r2SCAN+SOC gives intermetallic Ta3Ru (space group P4/mmm, tetragonal) a volume of 16.8 Å³/atom.

PET-OMAD-S (machine-learned potential) predicts that Mo2Si (molybdenum silicide) (space group P-31m, trigonal) has a formation energy of 0.29 eV/atom.

optB86b-vdW predicts that intermetallic V2MoCo9 (space group P-3m1, trigonal) has a density of states within about 0.4 eV of the Fermi level of 0.965 states/eV per atom.

DFT (PBEsol) gives intermetallic La2ZnIn (space group Pmm2, orthorhombic) a volume of 26.5 Å³/atom.

GW (G0W0 from PBE) gives Sr4SnTe5 (space group I4/mmm) (-0.75% uniaxial strain along [001]) a theoretical smallest direct gap of 1.227 eV.

DFT (PBEsol) predicts that ZnIn2SiO6 (space group R3, rhombohedral) has a formation energy of -1.89 eV/atom.

DFT (PBEsol) predicts that Mg2CdZnO4 (magnesium cadmium zinc oxide) (space group Amm2, orthorhombic) has a theoretical smallest direct gap of 1.269 eV.

HSE06 hybrid DFT gives intermetallic Pt3Sn4 (space group C2/m, monoclinic) a density of states within about 0.4 eV of the Fermi level of 0.280 states/eV per atom.

HLE16 predicts that Fr2TlInI6 (francium thallium indium iodide) (space group Fm-3m, cubic) has a mean electron effective mass of 0.36 m_e.

SevenNet-l3i5 (machine-learned potential) predicts that V3W (space group P4/mmm) has a formation energy of -0.09 eV/atom.

SCAN gives Ti3VSi2 (titanium vanadium silicide) (space group Cmmm, orthorhombic) a density of states within about 0.2 eV of the Fermi level of 0.714 states/eV per atom.

r2SCAN+D4 gives Fr6O2IBr (space group P-6m2) a mean electronic relative permittivity of 3.435 and a long-wavelength refractive index (mean over directions) of 1.853.

PET-OMat-S (machine-learned potential) predicts that SnSi2 (tin silicide) (space group I41/amd, tetragonal) ((001)-plane biaxial strain: -0.75%) has a volume of 24.9 Å³/atom.

In the lab, unstrained PbO2 (P42/mnm) shows a volume of 13.88 Å³/atom (diffraction). HSE12s predicts that beta-lead(IV) oxide (space group P42/mnm, tetragonal) ((100)-plane biaxial strain: +2.4%) has a volume of 13.7 Å³/atom.

r2SCAN meta-GGA gives intermetallic ZrZnAl2 (space group P4/mmm, tetragonal) (pressure: 1.5 GPa) a density of states within about 0.2 eV of the Fermi level of 0.228 states/eV per atom and a mean Fermi velocity of 8.857 10⁵ m/s.

r2SCAN+D4 predicts that CsKAuSb (cesium potassium gold antimonide) (space group P21/m, monoclinic) (pressure: 2 GPa) has a volume of 34.1 Å³/atom.

DFT (PBEsol) gives GdTaO4 (space group P2/c) (+1.5% shear strain between [010] and [100]) a mean distance to the nearest neighbour of 1.981 Å, a shortest distance from Gd to its first shell of neighbours of 2.306 Å and a longest distance from Gd to its first shell of neighbours of 2.529 Å.

r2SCAN+SOC gives intermetallic Ti4Cu (space group I4/mmm, tetragonal) a density of states within about 0.2 eV of the Fermi level of 1.095 states/eV per atom.

HSE06 hybrid DFT gives Be2Si2P3As (space group C2, monoclinic) a lattice constant a of 11.50 Å, a lattice constant b of 5.156 Å, a lattice constant c of 5.162 Å, a density of 2.936 g/cm³, a mean distance to the nearest neighbour of 2.198 Å and a β of the conventional cell of 116.5 °.

DFT-LDA predicts that Al4CuIr (space group I422) has a volume of 14.7 Å³/atom.

HSE06 hybrid DFT predicts that HgO2 (space group Pa-3) has a lowest optical phonon at the zone centre (negative if imaginary) of 50.86 cm⁻¹.

optPBE-vdW predicts that CaPb2SnTe4 (calcium lead tin telluride) (space group P2/m, monoclinic) (-1.2% [001] uniaxial strain) has an energy relative to the unstrained cell of 0.673 meV/atom and a uniaxial stress, positive in tension of -0.507 GPa.

r2SCAN meta-GGA predicts that ZrRhSb (space group F-43m) (remark: without LO-TO splitting) has a highest zone-center phonon frequency of 207 cm-1.

Measurements on unstrained In2O3 (cubic bixbyite, Ia-3) find a highest zone-centre phonon of 628 cm⁻¹ (powder, 300 K, Raman scattering). r2SCAN meta-GGA predicts that indium(III) oxide (In2O3) (space group C2/m, monoclinic) (-3% [100] uniaxial strain) (remark: without LO-TO splitting) has a highest zone-center phonon frequency of 681 cm-1.